DFT results

| compound | symmetry | system | theory | result | experiment |
|---|---|---|---|---|---|
| LuVO3 | Imma | - | PBEsol | crystal density 8.304 g/cc; average nearest-neighbor distance ⟨dNN⟩ 2.016 Å; length of lattice vector a 5.378 Å; lattice constant b 7.700 Å; cell length c 5.291 Å; average nearest-neighbor distance at the 5-coordinate Lu site 2.225 Å | - |
| triclinic Hf3ZrO8 | P1 | +0.5% (001) biaxial strain | PBEsol | volume 11.0 Å³ per atom | - |
| tetragonal GaPO4 | I-4 | - | r2SCAN | incompressibility 28 GPa | - |
| rhombohedral LaGaO3 | R-3c | +1.5% biaxial strain in the (0001) plane, other dimensions held | PET-OMAD-S (machine-learned potential) | total energy per atom referenced to zero strain 6.323 meV per atom; average in-plane stress (σxx + σyy)/2 (tensile > 0) 5.220 GPa | - |
| Ir7Pt | Cmmm | - | PET-OMAD-S (machine-learned potential) | volume 14.1 Å³ per atom | - |
| monoclinic Al4PAs3 | Cm | keeping the Ga4PAs3 lattice | HSE03 | calculated minimum direct energy gap 2.288 eV | - |
| hexagonal HfTiN2 | P-6m2 | - | PBEsol | resistivity–mean free path product in the basal plane 23.75 10⁻¹⁶ Ω m²; (ρλ)_c 8.278 10⁻¹⁶ Ω m² | - |
| hexagonal Na2V3S6Te | P-62m | [0001]–[1-100] shear strain: +1.12% | PET-OMat-S (machine-learned potential) | total energy per atom referenced to zero strain 0.039 meV per atom; shear stress 0.081 GPa | - |
| ZnHgBr4 | - | atomically thin sheet | HSE06@PBE | ionization energy 7.49 eV | - |
| orthorhombic Al2B3N4P | Imm2 | [001]–[100] shear strain: +3.38% | PBE+D3 | hole eff. mass (directional harmonic avg.) 0.428 m₀ | - |
| triclinic Li4GeO4 | P-1 | -1% (001) biaxial strain | rigid-ion Morse (force field) | volume 10.1 Å³ per atom | unstrained Li4GeO4 (Cmcm): volume 9.60 Å³/atom (diffraction) |
| Ba2ZrNbO6 | P4/mmm | -1% uniaxial strain along [100] | MACE-MPA-0 (machine-learned potential) | volume 14.8 Å³ per atom | - |